La2TaNb3Ru4 (C222) / SG4 / volume 20.3 Å³/atom
TaIrRhZn (I4̄m2, No. 119) / PET-OMat-S (machine-learned potential) / volume 15.0 Å³/atom
LiFeI₄ (I4̄, No. 82) / DFT (PBEsol) (remark: not the ground state) / volume 37.1 Å³/atom
HfTiRh6 (P4/mmm) / DFT (PBEsol) / volume 14.3 Å³/atom
MgAcGeBr (R-3m), at 1.5 GPa / rVV10 / volume 29.8 Å³/atom
NiSn (Pmmn) / HSE03 / volume 16.5 Å³/atom; vs observed: NiSn (P63/mmc): volume 18.18 Å³/atom (diffraction)
KTlSn₂Br₆ (R3, No. 146) / DFT (PBEsol) / volume 36.1 Å³/atom
TiRhCuGa (F4̄3m, No. 216), under biaxial strain of -1.2% in the (111) plane / PET-OMat-S (machine-learned potential) / volume 14.0 Å³/atom
Sr₂TlIO₆ (R3, No. 146) / DFT (PBEsol) / volume 16.8 Å³/atom
AgIn₃As₂Se₂ (P4̄m2, No. 115) / PET-OMAD-S (machine-learned potential) / volume 27.8 Å³/atom
Bi4O7 (P-1), +3% biaxial strain in the (100) plane / SevenNet-l3i5 (machine-learned potential) / volume 16.7 Å³/atom; vs observed: unstrained Bi4O7 (P-1): volume 15.47 Å³/atom (diffraction)
MnCo (Pmma, No. 51) / mBEEF / volume 9.9 Å³/atom
ordered In₀.₂Al₀.₈As₀.₈Sb₀.₂ (Imm2, No. 44) / PET-OMAD-S (machine-learned potential) / volume 25.1 Å³/atom
ordered Ta₀.₅Nb₀.₅C (P6̄m2, No. 187) / MACE-MPA-0 (machine-learned potential) / volume 13.1 Å³/atom
WZnAl₂ (I4̄m2, No. 119), at p = 15 GPa / hybrid DFT (HSE06) / volume 13.5 Å³/atom
NiPt₂Au₉ (C2/m, No. 12) / DFT (r2SCAN) / volume 16.6 Å³/atom